BaSnP2O8 (C2/m), +1.6% uniaxial strain along [001] by DFT (PBEsol) => cell volume per atom 14.3 Å3/atom [lab value: unstrained BaSnP2O8 (C2/m): volume 14.13 Å³/atom (293 K, diffraction)]
LiAgGa2O4 (P3m1), +1.2% uniaxial strain along [0001] by PET-OMAD-S+D3(BJ) (machine-learned potential) => cell volume per atom 11.7 Å3/atom
IrIn3 (P4_2/mnm) by SevenNet-0 (machine-learned potential) => cell volume per atom 23.1 Å3/atom
Si2CGe (R3m) by MACE-MPA-0 (machine-learned potential) (remark: doubtful: it relaxed to a cell whose proportions differ from the given one's by over 8%) => cell volume per atom 14.8 Å3/atom
Cd4Hg2SeSTe4 (C2) by DFT (r2SCAN) => cell volume per atom 32.6 Å3/atom
rhombohedral InSe, uniaxially strained by +2% along [11-20] by PBE+D3(BJ) => cell volume per atom 29.6 Å3/atom
Mg3SnS2Te2 (P4/mmm) by DFT (PBEsol) => cell volume per atom 23.7 Å3/atom
TiSi3C4 (Cm) by DFT (PBEsol) => cell volume per atom 10.1 Å3/atom